First-principles data

Crystal; Symmetry; Case; Functional; Remark; Volume [Å³ per atom]; expt.
AuBiCl4; Cmmm; -; PBE+D3(BJ); -; 28.8; -
GeSc2Se2Te2; I-4m2; -; PBE; -; 26.7; -
Ba2ZnN2; I4/mmm; -3% biaxial strain in the (100) plane; MACE-MPA-0 (machine-learned potential); -; 22.1; unstrained Ba2ZnN2 (I4/mmm): volume = 22.51 Å³/atom (diffraction)
B2NP; P-6m2; -; SevenNet-l3i5+D3(BJ) (machine-learned potential); doubtful: it relaxed to a cell whose proportions differ from the given one's by over 8%; 11.4; -
NaCl-type BaS; -; -; LDA; -; 31.4; volume = 32.58 Å³/atom (diffraction)
SiGe9; R3m; -; SevenNet-0 (machine-learned potential); -; 23.3; -
Co3NiSi8; Cmmm; at 15 GPa; GFN1-xTB (tight binding); -; 12.8; -
ordered Li9Sn2.5Si1.5; P3m1; -; PBE; -; 17.6; -
AgBSi; P63/mmc; -; MACE-MPA-0 (machine-learned potential); doubtful: it relaxed to a cell whose proportions differ from the given one's by over 8%; 14.2; -
layered hexagonal AlN; -; -; rev-vdW-DF2; -; 9.9; AlN (P63mc): volume = 10.43 Å³/atom (diffraction)
ordered ZrBr2.5Cl1.5; P1; biaxially strained by +1.2% in the (010) plane; PBE+D3(BJ); -; 31.4; -
Fe3Co2Ni7; Amm2; +2% strain applied along the [001] axis; MEAM (force field); -; 11.3; -
InGaN2; Pmn21; -; CHGNet 0.3.0 (machine-learned potential); -; 13.7; -
ordered In0.5Ga0.5AlO3; R3; -; SevenNet-l3i5 (machine-learned potential); -; 10.1; -
CuAlMo2O8; P2; -; PBE; -; 10.6; -
ordered Ga0.5Al0.5P; P-4m2; -0.75% strain applied along the [100] axis; PBE; -; 20.8; -
ordered MoS0.5SeTe0.5; P3m1; biaxially strained by -1.6% in the (0001) plane; MACE-MPA-0+D3(BJ) (machine-learned potential); -; 20.1; -
K2La2SiC3O12; Pm; +1.5% biaxial strain in the (001) plane; PBEsol; -; 14.0; -
Bi2RuScO6; P4/mmm; at 8 GPa; PBE; -; 12.5; -
CsLuTi2O6; Amm2; -; PBEsol; -; 12.5; -
YAl3N4; Pm; -; PBE; -; 12.4; -
NiO; Fm-3m; biaxially strained by +1.5% in the (001) plane; LDA; "not the ground state; doubtful"; 8.4; unstrained NiO (Fm-3m): volume = 9.12 Å³/atom (diffraction)
ordered Ta0.125Nb0.875P; P2/m; -; PBEsol; -; 15.9; -
Cu2ZnSnS4; Pmn21; -; PBE; -; 20.5; Cu2ZnSnS4 (I-4): volume = 20.02 Å³/atom (293 K, diffraction)
ordered Ta0.5Nb0.5Mo2P3; Cm; biaxially strained by -4.5% in the (100) plane; r2SCAN; -; 14.2; -
Sn2ZnO3; P4/nmm; -; LDA; -; 16.5; -
tetragonal SrSnO3; -; -; rigid-ion Morse (force field); -; 13.4; SrSnO3 (Pnma): volume = 13.07 Å³/atom (diffraction)
B2 NiAl; -; -; MEAM (force field); -; 11.9; volume = 11.96 Å³/atom (diffraction)
InN; P-6m2; -; PBEsol; -; 13.0; InN (P63mc): volume = 15.39 Å³/atom (diffraction)
Sn2Sb2Te5; R3m; biaxially strained by +1% in the (0001) plane; rev-vdW-DF2; -; 33.6; -
α-MoB2; P6/mmm; -3% biaxial strain in the (0001) plane; PET-OMAD-S (machine-learned potential); -; 8.4; unstrained MoB2 (P6/mmm): volume = 8.36 Å³/atom (diffraction)
WSnS2Te2; Imm2; biaxially strained by -1% in the (100) plane; PBEsol; -; 27.1; -